Hf3SiO8 [#25] was studied in LDA, where its calculated direct gap Eg,dir equals 2.720 eV. zinc-blende aluminum phosphide [#216] (under uniaxial strain of +3% in the [001] direction, other dimensions fixed) was studied in GGA-PBE (remark: without LO-TO splitting), where its highest phonon wavenumber at q = 0 (without LO–TO splitting) equals 413 1/cm. In experiments on unstrained AlP (F-43m), the zone-centre TO phonon is 54.3 meV. Cd2MgS2Se [P3m1] was studied in MS2 (remark: doubtful: it includes the strain energy of another functional's geometry), where its ΔEf equals -0.92 eV per atom. Within r²SCAN, alpha-germanium nitride (ε_biax = -2% in the (0001) plane) is found to have a strain energy Es of 12.41 meV/atom and a mean in-plane stress σ∥ (positive = tensile) of -7.674 GPa. Pb2LaIrO6 [R-3] was studied in GGA-PBEsol (remark: doubtful: it includes the strain energy of another functional's geometry), where its ΔEf equals -1.58 eV per atom. Within MACE-MPA-0 (machine-learned potential), rhombohedral cesium germanium bromide [#160] is found to have a VRH shear modulus G of 6.13 GPa, a Young's modulus (Voigt–Reuss–Hill average) of 15.02 GPa, an elastic stiffness coefficient c11 of 18.35 GPa, an elastic stiffness coefficient c12 of 5.39 GPa, an elastic stiffness coefficient c13 of 5.47 GPa and an elastic stiffness coefficient c33 of 13.42 GPa. ordered Si0.5Ge0.5 [#8] was studied in PBE+SOC (remark: doubtful: it includes the strain energy of another functional's geometry), where its ΔEf equals 0.03 eV per atom. Within optB88-vdW, AlB3N3As [#25] is found to have an average electron effective mass of 0.58 m₀. Within GGA-PBE, a freestanding sheet of ordered HfSe1.5S0.5 (uniaxial ε = +0.8% along the shortest lattice translation) is found to have an average electron effective mass of 0.34 m₀. Within GGA-PBE, B2 PdCu [#221] (remark: doubtful) is found to have an average DOS within approximately ±0.2 eV of the Fermi level of 0.667 states/eV per atom. Within GGA-PBEsol, CrTaC2 [#166] (fixed TaWC2 cell) is found to have a DOS at EF of 0.478 states/eV per atom, an average Fermi velocity of 4.414 10⁵ m/s, an electron spin polarization in an energy window around EF of 29.43 % and a largest atomic spin magnetic moment of 1.764 μB. Within LDA, hexagonal close-packed rhodium is found to have an average DOS within approximately ±0.2 eV of the Fermi level of 1.560 states/eV per atom. Within MS2, WC-type tantalum arsenide is found to have a volume per atom of 17.0 Å³/atom. GeSiP2O [#9] was studied in GGA-PBEsol, where its ΔEf equals -0.61 eV per atom. Within PET-MAD-S 1.6 (machine-learned potential), Mo6W [#69] (ε_biax = -2% in the (010) plane) is found to have a volume per atom of 15.4 Å³/atom. Within GGA-PBEsol, Al5ScN6 [#146] is found to have a ΔEf of -1.53 eV per atom. Within PET-MAD-S 1.6 (machine-learned potential), Pd2AuLi [Fm-3m] is found to have a ΔEf of -0.30 eV per atom. ordered Ge0.1Si0.9 [#8] (1.5 GPa) was studied in GFN1-xTB (tight binding) (remark: doubtful), where its average electron effective mass equals 0.36 m₀. Sn2Si5 [#160] was studied in GGA-PBEsol, where its volume per atom equals 23.6 Å³/atom. HgCdSSe [P3m1] was studied in Stillinger-Weber (force field), where its frequency of the lowest Γ-point optical mode (negative values denote imaginary frequencies) equals 64.78 1/cm. A freestanding sheet of Sn2HfTe3S2Se (+1% in-plane biaxial strain) was studied in r²SCAN, where its work function φ equals 5.64 eV. Within revTPSS, MgCaOS [#160] is found to have an average electron effective mass of 0.34 m₀. Within GGA-PBE, a sheet of WMoTe4 (remark: without LO-TO splitting) is found to have a highest phonon wavenumber at q = 0 (without LO–TO splitting) of 278 1/cm. TlI [P63/mmc] was studied in LDA, where its E − E(Cmcm) equals 102.7 meV/atom. Within MACE-MPA-0 (machine-learned potential), TiKPI [#160] is found to have a frequency of the lowest Γ-point optical mode (negative values denote imaginary frequencies) of 67.93 1/cm. Within GGA-PBEsol, Al4PAs3 [Amm2] (remark: without LO-TO splitting) is found to have a highest phonon wavenumber at q = 0 (without LO–TO splitting) of 400 1/cm. Within r²SCAN, cubic zirconium nitride is found to have an average DOS within approximately ±0.2 eV of the Fermi level of 0.328 states/eV per atom and an average Fermi velocity of 10.37 10⁵ m/s. Within PET-MAD-S 1.6 (machine-learned potential), AgWK2F6 [#225] (remark: without LO-TO splitting) is found to have a highest phonon wavenumber at q = 0 (without LO–TO splitting) of 497 1/cm. Zn2CaAs2 [#164] was studied in GGA-PBEsol, where its volume per atom equals 20.4 Å³/atom. In experiments on it, the volume is 21.03 Å³/atom (diffraction). NbSiC2 [#186] was studied in RPBE (remark: doubtful: it includes the strain energy of another functional's geometry), where its ΔEf equals 0.10 eV per atom. Within vdW-DF, Ag6AsPO8 [#195] is found to have a ΔEf of -0.97 eV per atom. Within GW (G0W0 from PBE), HfSSe [P3m1] (+3% uniaxial strain along [0001]) is found to have a calculated direct gap Eg,dir of 2.421 eV.